Calculated properties

Compound  Symmetry  System  Functional  Remark  Result  observed
trigonal BaLi2MgO8P2  No. 147  -  r2SCAN  -  calculated direct band gap 6.383 eV  -
Janus SnSSe  P3m1  at 4 GPa  PBE+D3(BJ)  doubtful  calculated direct band gap 1.063 eV  -
tetragonal HfO4Zr  No. 115  biaxially strained by -0.75% in the (001) plane  PBE  -  strain energy per atom 2.427 meV per atom; avg. in-plane stress (+ = tension) -4.209 GPa  -
hexagonal N2SiZn  No. 187  -  PBE+D3(BJ)  without LO-TO splitting  ω_max(Γ) 720 1/cm  -
monoclinic O4SiSn  No. 4  +1% equibiaxial strain in (010), other strain components zero  PBE  doubtful  orientationally averaged effective hole mass (harmonic average) 4.414 m0  -
orthorhombic GaN6Sc4Y  No. 65  -  r2SCAN  -  maximum distance from Ga to its first-shell neighbors 2.281 angstrom  -
orthorhombic CrS4Sn  No. 65  -  PBEsol  -  magnetization M 0.35 μB/atom  -
tetragonal N3Ru2Zr  No. 139  -  PBEsol  -  D(E) averaged from about 0.2 eV below to about 0.2 eV above EF 0.605 states/eV per atom; DOS spin polarization near EF 1.23 %; largest local magnetic moment (spin contribution) 0.507 μ_B  -
rhombohedral Co3NiSi8  No. 166  uniaxial strain ε = +0.5% along [11-20]  GFN1-xTB (tight binding)  -  strain energy per atom 0.130 meV per atom; uniaxial stress σ (positive in tension) 0.566 GPa  -
rock-salt CSi  No. 225  -  PBEsol  -  K0 258 GPa  CSi (zinc blende (3C, beta), F-43m): bulk modulus 225 GPa (quoted earlier experiment)
cubic BaHf2O6Sr  No. 225  -  LDA  -  ΔE relative to the P4/mmm ordered structure (33% unlike pairs) 3.246 meV per atom  -
Cd2HgZnS4  P3m1  -3% uniaxial strain along [11-20]  GW (G0W0 from PBE)  -  calculated direct band gap 1.164 eV  -